{"compound": "(010)-oriented orthorhombic Pd₅V surface", "space_group": "Cmmm", "system": "11.4 Å thick", "method": "r2SCAN", "density of states within about 0.2 eV of the Fermi level [states/eV per atom]": 0.955, "spin polarisation near the Fermi level [%]": 37.35, "largest spin moment on one atom [μB]": 1.520}
{"compound": "(110)-oriented tetragonal AgGa₅Mg₄ surface", "space_group": "P4/mmm", "system": "8.4 Å thick", "method": "r2SCAN+SOC", "density of states within about 0.2 eV of the Fermi level [states/eV per atom]": 0.368}
{"compound": "TaAu5", "space_group": "C2/m", "method": "r2SCAN+rVV10", "density of states within about 0.2 eV of the Fermi level [states/eV per atom]": 0.425}
{"compound": "(110)-oriented orthorhombic CoFePt₂ surface", "space_group": "Pmmm", "system": "6.5 Å thick", "method": "PBEsol", "density of states within about 0.2 eV of the Fermi level [states/eV per atom]": 1.020, "spin polarisation near the Fermi level [%]": -63.17, "largest spin moment on one atom [μB]": 3.039}
{"compound": "(010)-oriented monoclinic CaO₄Y surface", "space_group": "Cm", "system": "5.6 Å thick", "method": "SOGGA", "density of states within about 0.2 eV of the Fermi level [states/eV per atom]": 0.880}
{"compound": "tetragonal Nb₂Ta₅", "space_group": "I4/mmm", "method": "HSE06", "density of states within about 0.2 eV of the Fermi level [states/eV per atom]": 1.132}
{"compound": "(010)-oriented monoclinic C₂FeY₂ surface", "space_group": "C2/m", "system": "10.0 Å thick", "method": "HSE06", "density of states within about 0.2 eV of the Fermi level [states/eV per atom]": 0.216, "spin polarisation near the Fermi level [%]": 52.92, "largest spin moment on one atom [μB]": 2.430}
{"compound": "orthorhombic iron monoaluminide", "space_group": "Imma", "method": "r2SCAN+rVV10", "density of states within about 0.2 eV of the Fermi level [states/eV per atom]": 0.545, "mean Fermi velocity [10⁵ m/s]": 4.013, "spin polarisation near the Fermi level [%]": -51.39, "largest spin moment on one atom [μB]": 2.403, "measured": "FeAl (Pm-3m): ordered moment = 0 μB (for Fe)"}
{"compound": "orthorhombic CoNb₅", "space_group": "Cmmm", "method": "PBEsol", "density of states within about 0.2 eV of the Fermi level [states/eV per atom]": 0.897}
{"compound": "(010)-oriented orthorhombic gallium surface", "space_group": "Cmcm", "system": "8.0 Å thick", "method": "PBEsol", "density of states within about 0.2 eV of the Fermi level [states/eV per atom]": 0.494}
{"compound": "Ti2PdN", "space_group": "P63/mmc", "system": "(11-20) surface, 7.4 Å film", "method": "SG4", "density of states within about 0.2 eV of the Fermi level [states/eV per atom]": 0.771}
{"compound": "CoNi₂", "system": "slab model of the (0001) surface, t_film ≈ 12 Å, surface ∥ parent {111}_cubic, outermost Ni → Cu", "method": "MVS", "density of states within about 0.2 eV of the Fermi level [states/eV per atom]": 1.001, "spin polarisation near the Fermi level [%]": -72.63, "largest spin moment on one atom [μB]": 1.880}
{"compound": "MgHf2Ir3", "space_group": "P4/mmm", "system": "(101) surface, 12.0 Å film", "method": "PBEsol", "density of states within about 0.2 eV of the Fermi level [states/eV per atom]": 0.485}
{"compound": "Cu2SbTe3", "space_group": "Cc", "system": "(010) surface, 14.7 Å film", "method": "mBEEF", "density of states within about 0.2 eV of the Fermi level [states/eV per atom]": 0.465}
{"compound": "BaCuGe3", "space_group": "I4mm", "system": "(100) surface, 6.8 Å film", "method": "r2SCAN+SOC", "remark": "doubtful", "density of states within about 0.2 eV of the Fermi level [states/eV per atom]": 0.470}
{"compound": "monoclinic HfMoSe₁₀Sn₃", "space_group": "Cm", "system": "nanosheet, thickness of 2 layers", "method": "vdW-DF-cx", "density of states within about 0.2 eV of the Fermi level [states/eV per atom]": 0.303}
{"compound": "IrPd3", "space_group": "I4/mmm", "method": "r2SCAN", "density of states within about 0.2 eV of the Fermi level [states/eV per atom]": 1.518, "mean Fermi velocity [10⁵ m/s]": 2.834}
{"compound": "(100)-oriented tetragonal KMnTe₂ surface", "space_group": "I4̄m2", "system": "4.3 Å thick", "method": "vdW-DF-C09", "density of states within about 0.2 eV of the Fermi level [states/eV per atom]": 0.294, "spin polarisation near the Fermi level [%]": 95.97, "largest spin moment on one atom [μB]": 4.062}
{"compound": "(010)-oriented orthorhombic La₂Pd₂RhSn₃Y surface", "space_group": "Amm2", "system": "13.1 Å thick", "method": "HSE06", "density of states within about 0.2 eV of the Fermi level [states/eV per atom]": 0.362}
{"compound": "AuSn5P4", "space_group": "I4/mmm", "system": "(110) surface, 11.1 Å film", "method": "PBEsol", "density of states within about 0.2 eV of the Fermi level [states/eV per atom]": 0.420}
{"compound": "FeNiPt₂", "system": "slab model of the (100) surface, ~9 Å thick, outermost Fe replaced by Mn", "method": "r2SCAN", "density of states within about 0.2 eV of the Fermi level [states/eV per atom]": 0.743, "spin polarisation near the Fermi level [%]": -40.78, "largest spin moment on one atom [μB]": 4.277}
{"compound": "TiNiCu2", "space_group": "P21/m", "system": "(010) surface, 5.6 Å film", "method": "HSE06", "density of states within about 0.2 eV of the Fermi level [states/eV per atom]": 0.529}
{"compound": "tetragonal InLa₂Rh₂", "space_group": "P4/mbm", "method": "LDA", "remark": "doubtful", "density of states within about 0.2 eV of the Fermi level [states/eV per atom]": 0.582}
{"compound": "Sc4RhPd2Au", "space_group": "R-3m", "system": "(10-10) surface, 6.7 Å film", "method": "BEEF-vdW", "density of states within about 0.2 eV of the Fermi level [states/eV per atom]": 0.794}
{"compound": "YTe2", "space_group": "P4/nmm", "system": "(100) surface, 15.3 Å film", "method": "HSE12s", "remark": "doubtful", "density of states within about 0.2 eV of the Fermi level [states/eV per atom]": 0.248}
{"compound": "(110)-oriented cubic AlMo surface", "space_group": "Fd3̄m", "system": "8.7 Å thick", "method": "HSEsol", "density of states within about 0.2 eV of the Fermi level [states/eV per atom]": 0.460}
{"compound": "tetragonal Ir₃Sc₂Y", "space_group": "P4/mmm", "method": "PBEsol", "remark": "doubtful", "density of states within about 0.2 eV of the Fermi level [states/eV per atom]": 0.292}
{"compound": "(110)-oriented tetragonal Au₂MoNi surface", "space_group": "P4mm", "system": "7.8 Å thick", "method": "vdW-DF3-opt1", "density of states within about 0.2 eV of the Fermi level [states/eV per atom]": 0.728}
{"compound": "(112̄0)-oriented hexagonal CaGe₂LaNi₄ surface", "space_group": "P6̄m2", "system": "6.1 Å thick", "method": "HSEsol", "remark": "doubtful", "density of states within about 0.2 eV of the Fermi level [states/eV per atom]": 0.448}
{"compound": "(110)-oriented tetragonal Ir₄NiW₅ surface", "space_group": "P4/mmm", "system": "3.9 Å thick", "method": "r2SCAN", "remark": "doubtful", "density of states within about 0.2 eV of the Fermi level [states/eV per atom]": 0.812}
{"compound": "(100)-oriented tetragonal MgScY surface", "space_group": "P4/nmm", "system": "8.4 Å thick", "method": "r2SCAN", "density of states within about 0.2 eV of the Fermi level [states/eV per atom]": 1.281}
{"compound": "WAl", "system": "(001) film, about 12 Å thick ({100} on the underlying cubic axes)", "method": "HSE06", "density of states within about 0.2 eV of the Fermi level [states/eV per atom]": 0.073}